Calculated properties

Task: estimate the PBE0 result for ordered AlSb₀.₂₅As₀.₇₅ (P4̄3m) ((001) in-plane biaxial strain of +1.5%).
Answer: computed minimum direct band gap 1.996 eV

Q: What does r²SCAN give for ordered In₀.₂₅Ga₀.₇₅N (P3m1)?
A: The softest optical mode frequency at q = 0 (negative if unstable) is 80.32 cm⁻¹.

Task: estimate the PBEsol result for ErAl2 (Fd-3m).
Answer: maximum atom-resolved spin moment 2.482 μB
Measurements on ErAl2 (Fd-3m) find an ordered moment of 8.3 μB (for Er, neutron powder diffraction).

Q: What does HSE06@PBE give for SiO₂ (C2) ((001) in-plane biaxial strain of +2%)?
A: The computed Eg is 7.31 eV.
Measurements on unstrained SiO2 (phase not stated) find a band gap of 9.0 eV (indirect).

Task: estimate the PBE result for Cu2GaAlO4 (C2/m).
Answer: computed Eg 1.26 eV
Experiment gives CuAl0.5Ga0.5O2 (alloy, R-3m) a band gap of 2.84 eV (optical absorption).

Task: estimate the PBEsol result for ordered Cd₀.₃₇₅Zn₀.₆₂₅S (P3m1).
Answer: mh* (harmonic average over directions) 0.528 m₀

Q: What does PET-OMat-S (machine-learned potential) give for AgNi₃ (Fm3̄m) (remark: without LO-TO splitting)?
A: The top zone-centre optical mode is 233 cm⁻¹.

Q: What does PBEsol give for Ir₃Ru₇ (P3m1) (shear strain of +3.38% between the [112̄0] and [11̄00] directions)?
A: The average distance from each atom to its closest neighbor is 2.623 angstrom, the smallest first-neighbour distance of ruthenium is 2.590 angstrom and the longest Ru bond length in the first coordination shell is 2.741 angstrom.